Calculated properties

* Hf1 Li1 Rh2 [Fm-3m, cubic]: phonons alone in r2SCAN, at 300 K electronic mean free path ℓ at T = 300 K calculated with r²SCAN 15.4 nm
* Cu2 Hf1 [I4/mmm, tetragonal]: r²SCAN mean atomic volume 15 Å³ per atom
* Nb4NiP [P4/mcc]: r²SCAN net magnetization 0.0 μB per atom
* Ag1 Te2 Tm1 [P3m1, trigonal]: HSE06 (remark: 4f levels left out) calculated band gap 1.7 eV
* ordered Rb0.5K0.5Se [P-62m, hexagonal]: r2SCAN+rVV10 formation energy from the elements -1.1 eV atom⁻¹
* Al1 Au1 Se2 [Ibam, orthorhombic]: HSE06 calculated band gap 2.1 eV
* CsCl-type TiRe: r²SCAN formation energy from the elements -0.4 eV atom⁻¹
* Cs1 Cu1 O1 [Cmcm, orthorhombic]: an optimally tuned hybrid (PBE-based) tuned SR EXX fraction 26.5 %, ⟨r²⟩ − ⟨r⟩² of the Wannier function used for tuning 1.46 Å²
* Ca1 Te3 [P2, monoclinic], ISPIN = 1: r2SCAN+rVV10 formation energy from the elements -0.9 eV atom⁻¹
* Al3 Rb1 Te5 [Cm, monoclinic]: r2SCAN+rVV10 net magnetization 0.0 μB per atom
* P1 Pa1 Pt1 [P63/mmc, hexagonal]: PBEsol current spin polarization (I_maj − I_min)/(I_maj + I_min) 0.0 %
* Ga2 Ni1 Y1 [Cmcm, orthorhombic]: r²SCAN average 700–1350 nm optical absorption per particle volume for a small spherical nanoparticle in water 6.3 μm² per μm³, average 400–700 nm optical absorption per particle volume for a small spherical nanoparticle in water 23.4 μm² per μm³
* Ca2 Fe2 N3 [C2/m, monoclinic]: r²SCAN calculated band gap 0.6 eV
* Be1 Re2 Si1 [P4mm, tetragonal]: linear response in PBEsol total EPC strength 0.19
* Zr [P63/mmc, hexagonal]: r²SCAN formation energy from the elements 0.1 eV atom⁻¹
* Cs2 Na1 O4 Ta1 [P21/m, monoclinic]: r²SCAN mean atomic volume 21 Å³ per atom
* Bi1 In3 Li1 [I4mm, tetragonal]: r2SCAN+rVV10 calculated density 7.50 g/cm^3, signed distance to the hull of all other phases (positive above) 63 meV/atom, cohesive energy per atom 2.54 eV atom⁻¹, DOS(E_F) 0.39 per eV per atom
* Cl2 Cs1 Cu1 [I-4m2, tetragonal]: r2SCAN+rVV10 formation energy from the elements -1.5 eV atom⁻¹
* wolframite-type MgWO4: r²SCAN electron effective mass 3.01 mₑ
* SrAgBi2O6 [Cmmm]: r²SCAN spectral width of the hyperbolic region 0.00 eV, CIELAB chroma 8, CIELAB lightness 45, a* value -4, b* (yellowness/blueness) -7, minimum ħω_p over polarizations 2.04 eV
* Cd1 K2 Sn4 [Imm2, orthorhombic]: r2SCAN+rVV10 net magnetization 0.0 μB per atom
* perovskite SmScO3: r²SCAN mean atomic volume 13 Å³ per atom [measured: volume = 12.70 Å³/atom (diffraction)]
* Ca1 Ge1 I4 [Pmma, orthorhombic]: optB86b-vdW formation energy from the elements -1.0 eV atom⁻¹
* F2 O8 P3 Sc1 [P1, triclinic]: r²SCAN mean atomic volume 14 Å³ per atom